Computed values

compound; symmetry; system; theory; result; observed
MoBiO4; Pnc2; -; optB86b-vdW; "density of states N(E) averaged over approximately EF ± 0.4 eV 0.330 states/eV per atom; electron spin polarization in an energy window around EF 40.96 %; largest on-site spin moment 0.747 μB"; -
Heusler YCu2In; Fm-3m; (110) surface, 6.9 Å film; r2SCAN; "mean distance to the closest neighbouring atom 2.770 Å; film thickness measured between the outermost atomic centers 4.848 Å; shortest interatomic distance 2.756 Å"; -
VO2; Cmcm; (0 1 0) face, 10.4 Å film; HSEsol; calculated band-gap energy 0.6 eV; bulk VO2 (monoclinic M1, P21/c): band gap 0.6 eV
orthorhombic BeSiN2; Pna21; neutral Be-on-Si antisite, 32-atom cell; r2SCAN; "average displacement of first-nearest-neighbor atoms away from the defect site 0.049 Å; largest displacement of a host atom 0.163 Å"; -